* Na2S·5H2O (Cmcm): r²SCAN+rVV10 average volume per atom 9 A^3/atom [expt.: volume 9.79 Å³/atom (diffraction)]
* MnFe2Co3 (P-3m1): r2SCAN meta-GGA degree of current spin polarization (negative when minority-spin dominated) 97 %, lowest plasma frequency ω_p along any direction 4.16 eV, highest Drude plasma frequency along any direction 4.77 eV, electron mean free path–resistivity product λρ_0 20.8 10⁻¹⁶ Ω m², minimum ρλ over the transport axes 18.1 10⁻¹⁶ Ω m², worst-axis ρλ product 22.6 10⁻¹⁶ Ω m²